DFT results

Experiment gives Li3VO4 (Pmn21) at ambient pressure an optical gap of 3.87 eV (single crystal, UV-visible transmission edge). At the HSE06 hybrid DFT level, beta-lithium orthovanadate (at 3 GPa) shows a computed Eg^dir of 5.742 eV. According to PBE0, the hafnium nickel silicide HfNiSi (#216) (+1.5% biaxial strain in the (001) plane) has a computed Eg^dir of 2.176 eV. At the GW (G0W0 from PBE) level, KAuBr2 (P-3m1) shows a computed Eg^dir of 2.249 eV. Experiment gives unstrained MgWO4 (wolframite, P2/c) a band gap of 4.06 eV (direct, optical absorption). According to AM05, huanzalaite (magnesium tungstate) (+0.8% biaxial strain in the (100) plane) has a computed Eg^dir of 3.280 eV. According to LAK, S (sulfur) (#154) (at 4.5 GPa) has a computed Eg^dir of 1.862 eV. At the HSE06@PBE level, the magnesium mercury zinc telluride MgHg3ZnTe5 (#8) shows a computed Eg^dir of 0.887 eV. According to PBE0@PBE, the tungsten molybdenum oxide W3MoO12 (#38) (+1.2% uniaxial strain along [010]) has a computed Eg^dir of 2.600 eV. At the DFT-LDA level, a free-standing 2D crystal of Mo2SSe3 (+3.2% uniaxial strain along a shortest lattice vector) shows a computed Eg^dir of 1.531 eV. At the r2SCAN meta-GGA level, cubic lead titanate shows a computed Eg^dir of 1.928 eV. At the HSE06@PBE level, Zn6S2Se3Te (#156) shows a computed Eg^dir of 1.232 eV. In experiments on GaP0.5As0.5 (alloy, F-43m), the smallest direct gap is 2.04 eV (polycrystal, 1e+17 carriers per cm³, 300 K, electroreflectance). According to HSE06@PBE, Ga2PAs (#35) (-3% uniaxial strain along [100], other dimensions held) has a computed Eg^dir of 1.782 eV. According to LAK, CdZnSn4O10 (Amm2) has a computed Eg^dir of 1.747 eV. Experimentally, NaIn5S8 (alloy, Fd-3m) has a band gap of 2.4 eV (optical gap). According to GGA-PBE, NaIn5S8 (F-43m) has a computed Eg^dir of 0.507 eV. According to DFT-LDA, Ge3Si7 (Cm) (+4.5% shear strain between [001] and [010]) (remark: doubtful: the gap is so narrow that the bands may be crossed or inverted) has a computed Eg^dir of 0.782 eV. At the DFT-LDA level, ScTaO4 (scandium tantalate) (#115) shows a computed Eg^dir of 2.952 eV. In the lab, PbCl2 (orthorhombic, Pnma) shows a band gap of 4.86 eV (5 K, from n=1 and n=2 excitons, assumed hydrogenic, exciton series). According to GW (G0W0 from LDA), PbCl2 (lead chloride) (#136) has a computed Eg^dir of 4.742 eV.